DFT (PBE) run on Ag2 Ba1 O5 Y1 (space group P4/mmm, tetragonal) finished: volume = 14.8 Å³ per atom
PET-MAD-S 1.6 (machine-learned potential) run on C2 Ge8 Si1 Sn1 (space group Cm, monoclinic), +0.8% biaxial strain in the (010) plane finished: volume = 19.7 Å³ per atom
PET-OMAD-S (machine-learned potential) run on Cd1 Hg1 Se1 Te1 (space group R3m, rhombohedral), +0.5% uniaxial strain along [0001] finished: volume = 31.5 Å³ per atom
DFT (PBE) run on In2 N1 P1 (space group R3m, rhombohedral), +2% biaxial strain in the (0001) plane finished: volume = 21.6 Å³ per atom
DFT (PBE) run on CoNi3Si4 (space group Pm) finished: volume = 12.1 Å³ per atom
DFT (PBEsol) run on Fe1 Nb1 O6 Pb2 (space group P4/mmm, tetragonal) finished: volume = 12.4 Å³ per atom
PET-OMAD-S+D3(BJ) (machine-learned potential) run on copper tungsten sulfide (Cu2WS4) (space group P-42m, tetragonal), -1.5% biaxial strain in the (001) plane finished: volume = 19.1 Å³ per atom
DFT (PBE) run on ordered Zr0.25Ti0.75N (space group R-3m, rhombohedral), +3% biaxial strain in the (0001) plane finished: volume = 10.6 Å³ per atom
DFT (PBEsol) run on Al3 C5 Ta3 (space group P63/mmc, hexagonal) finished: volume = 11.0 Å³ per atom
MACE-MPA-0 (machine-learned potential) run on Cd3CuO4 (space group C2/m) finished: volume = 12.8 Å³ per atom
DFT (PBEsol) run on Bi3As5 (space group R3m), at 3 GPa finished: volume = 24.8 Å³ per atom
PET-OMAD-S (machine-learned potential) run on Al1 In2 N5 Y2 (space group R-3m, rhombohedral), +1% biaxial strain in the (0001) plane finished: volume = 12.5 Å³ per atom
DFT (PBE) run on Ca1 Cd1 Hg6 S8 (space group P-42m, tetragonal), at 8 GPa finished: volume = 24.2 Å³ per atom
PET-OMAD-S (machine-learned potential) run on zinc silicon nitride (ZnSiN2) (space group P3m1, trigonal), +1.2% biaxial strain in the (0001) plane finished: volume = 10.7 Å³ per atom
SevenNet-0 (machine-learned potential) run on stannite Cu2HgGeS4 (space group I-42m, tetragonal), +1% biaxial strain in the (001) plane finished: volume = 20.6 Å³ per atom [expt.: unstrained Cu2HgGeS4 (I-42m): volume = 19.84 Å³/atom (diffraction)]
PET-OMAD-S (machine-learned potential) run on HfZrO4 (space group P-4m2), -1% uniaxial strain along [001] finished: volume = 10.9 Å³ per atom
DFT (r2SCAN) run on cadmium metastannate (CdSnO3) (space group C2/m, monoclinic), +2.4% uniaxial strain along [010] finished: volume = 13.8 Å³ per atom
DFT (r2SCAN) run on Al1 As1 In2 Sb2 (space group P3m1, trigonal) finished: volume = 31.0 Å³ per atom
DFT (PBE) run on C1 N3 Nb4 (space group Pm, monoclinic), -1% biaxial strain in the (100) plane finished: volume = 11.9 Å³ per atom
DFT (PBEsol) run on Ge1 Ti1 (space group P63/mmc, hexagonal) finished: volume = 21.2 Å³ per atom
PET-MAD-S 1.6+D3(BJ) (machine-learned potential) run on Ba2 O6 Ti1 Zr1 (space group P4/mmm, tetragonal), -2% uniaxial strain along [001] finished: volume = 13.5 Å³ per atom
MACE-MPA-0+D3(BJ) (machine-learned potential) run on W4S5Te3 (space group Cm) finished: volume = 20.1 Å³ per atom
PET-OMat-S+D3(BJ) (machine-learned potential) run on Cl6 K3 P1 (space group Fm-3m, cubic) finished: volume = 29.6 Å³ per atom
DFT (r2SCAN) run on As3 Ga5 In1 P3 (space group Cm, monoclinic), -2.25% biaxial strain in the (001) plane finished: volume = 21.9 Å³ per atom
DFT (PBEsol) run on ordered Al1.5Ga0.5O3 (space group R3, rhombohedral) finished: volume = 8.8 Å³ per atom
DFT (PBEsol) run on W2MoSe9 (space group P-3m1) finished: volume = 29.2 Å³ per atom
PBE+U run on Fe1 Mn6 O12 Sb1 (space group Cm, monoclinic) finished: volume = 11.1 Å³ per atom
r2SCAN+D4 run on tetragonal lanthanum dicarbide (space group I4/mmm, tetragonal) finished: volume = 16.9 Å³ per atom [expt.: volume = 16.95 Å³/atom (diffraction)]
Stillinger-Weber (force field) run on HgZnS2 (space group P63mc), +0.8% uniaxial strain along [11-20] finished: volume = 22.4 Å³ per atom
DFT (PBEsol) run on TiMo2SnS8 (space group C2/m), +2.25% uniaxial strain along [100] finished: volume = 19.8 Å³ per atom
DFT (PBE) run on Al6 Cu1 Ir1 (space group P-6m2, hexagonal), at 1.5 GPa finished: volume = 15.4 Å³ per atom
MACE-MPA-0 (machine-learned potential) run on LaAlPAs (space group P3m1) finished: volume = 28.4 Å³ per atom